Calculated properties

We ran PET-OMAD-S (machine-learned potential) on HfTaN2 (space group P-6m2) (+1% uniaxial strain along [0001]) and found that its volume per atom is 11 Å³ per atom. Measurements on AgPO3 (P21/c) find a volume of 13.24 Å³/atom (293 K, diffraction). When AgPO3 (space group R3m) is calculated with rev-vdW-DF2, the volume per atom is 14 Å³ per atom. We ran PBEsol on Ga3PBiSb (space group Cm) and found that its volume per atom is 26 Å³ per atom. When Hf5ZrN6 (space group P-6m2) (-1.2% biaxial strain in the (11-20) plane) is calculated with MACE-MPA-0 (machine-learned potential), the volume per atom is 12 Å³ per atom.